Calculated properties

| Crystal | Symmetry | System | experimental value | Method | Remark | Result |
|---|---|---|---|---|---|---|
| HfTi₂C₂ | P3m1 | 5 GPa | - | WC | - | calculated energy gap 0.00 eV |
| rock-salt magnesium telluride | - | uniaxial strain ε = +1% along [001] | unstrained MgTe (phase not stated): band gap 3.6 eV | HSE | - | calculated energy gap 0.97 eV |
| RhAlCu₂ | Pmm2 | biaxially strained by -1% in the (001) plane | - | LAK | - | density of states N(E) averaged over approximately EF ± 0.2 eV 0.377 states/eV per atom |
| Ni₃Cu₅ | P4mm | uniaxial strain ε = -1% along [110] | - | r²SCAN | - | volume per atom 11.0 Å^3/atom |
| HfMoPtS₆ | P3m1 | - | - | vdW-DF3-opt2 | - | density of states N(E) averaged over approximately EF ± 0.2 eV 0.193 states/eV per atom |
| C₄H₁₁NO₂ | P2₁/c | 3 GPa | - | r2SCAN+D3(BJ) | doubtful: two programs disagree under rVV10 | hole conductivity effective mass (directional harmonic mean) 1.294 mₑ |
| BaLaTi₂O₆ | P4/mmm | - | - | r²SCAN | - | ΔEf -3.55 eV per atom |
| Sb₂InSn | P4/mmm | biaxially strained by -1% in the (001) plane | - | optB88-vdW | - | mean in-plane stress (negative in compression) -1.248 GPa |
| zinc silicon nitride (ZnSiN₂) | P6̄m2 | - | - | rev-vdW-DF2 | - | volume per atom 11.7 Å^3/atom |
| GdSiO | R3̄m | - | - | MACE-MPA-0 (machine-learned potential) | - | bulk modulus B 117 GPa |
| TiMoInC | P6₃mc | - | - | GGA-PBEsol | - | volume per atom 14.3 Å^3/atom |
| LaAuZnAs2 | P3m1 | - | - | GGA-PBEsol | - | density of states N(E) averaged over approximately EF ± 0.2 eV 0.065 states/eV per atom |
| FeBiO₄ | I4₁/a | - | - | r2SCAN-L | - | magnetic moment 0.50 μB/atom |
| Ti₂VIr₂CoAl₂ | I4̄ | - | - | PET-OMat-S (machine-learned potential) | - | Hill shear modulus 90.63 GPa; E_VRH 232.5 GPa; highest Gamma-point phonon wavenumber of the calculated cell 384.8 cm⁻¹; energy relative to the P4̄m2 ordering with 100% unlike pairs 63.14 meV atom⁻¹; VRH Poisson's ratio 0.283; longitudinal wave velocity of the polycrystalline aggregate 5.615 km s⁻¹ |
| BaNiSe₂O₈ | R3̄ | - | - | SevenNet-0 (machine-learned potential) | - | minimum optical phonon frequency ω_min at the Γ point (imaginary modes negative) 70.89 cm⁻¹ |
| Zr₂SnSe₆ | C2/m | - | - | r2SCAN+rVV10 | - | calculated energy gap 0.58 eV |
| C₂₃H₂₅NO₄ | P1̄ | - | volume 9.66 Å³/atom (173 K, diffraction) | rVV10 | doubtful: the cell isn't fully relaxed | volume per atom 9.2 Å^3/atom |
| Pt4Ag3 | I4/mmm | - | - | r²SCAN | - | ΔEf 0.00 eV per atom |
| ordered BCl₁.₅I₁.₅ | P6̄ | - | - | rev-vdW-DF2 | - | ΔEf -0.68 eV per atom |
| InAl₆P₂As₅ | Imm2 | - | - | GGA-PBEsol | doubtful | electron effective mass m* 0.35 mₑ |
| Na₂SnH₅F | I4mm | - | - | HSE | - | calculated direct band gap 1.439 eV |
| HgGeSe | P3m1 | - | - | HSE | - | density of states N(E) averaged over approximately EF ± 0.2 eV 0.112 states/eV per atom |
| FePd3 | I4/mmm | - | FePd3 (Cu3Au type (L1_2), Pm-3m): saturation moment per atom 0.975 μB | PBEsol+SOC | - | magnetic moment 1.00 μB/atom |
| LaFe₄Al₈ | I4/mmm | 5 GPa | - | r2SCAN+rVV10 | - | magnetic moment 0.54 μB/atom |
| RbZn₂Cl₅ | C2 | - | - | HSE | - | calculated energy gap 5.67 eV |
| Y₂PdMn₃Ga₄ | P4̄m2 | - | - | r2SCAN+rVV10 | - | ΔEf -0.49 eV per atom |
| Mg₂AgO₆Br | R3 | - | - | r²SCAN | - | volume per atom 11.3 Å^3/atom |
| Ba₄Cu₂Au | P1 | Cm atomic arrangement | - | GGA-PBEsol | - | density of states N(E) averaged over approximately EF ± 0.4 eV 0.826 states/eV per atom; E − E(C2/m ordering) -13.26 meV atom⁻¹ |
| InAl3NSb3 | Pmm2 | - | - | GGA-PBEsol | doubtful: the cells may differ in a second way, such as a distortion that only some of them made, so their differences needn't come from the stated change | Hill shear modulus 19.80 GPa; E_VRH 53.74 GPa |
| C₆Br₆ | P2₁/c | - | - | r2SCAN+D4+SOC | - | hole conductivity effective mass (directional harmonic mean) 2.335 mₑ |
| Sc₄CSeS₂ | Imma | ordered, space group Imma, 46% unlike pairs | - | GGA-PBEsol | - | ΔEf -1.63 eV per atom |
| hexagonal Laves phase Mn₂Co₃Ge | P6₃/mmc | biaxially strained by -1% in the (112̄0) plane | - | HSE | - | magnetic moment 2.23 μB/atom |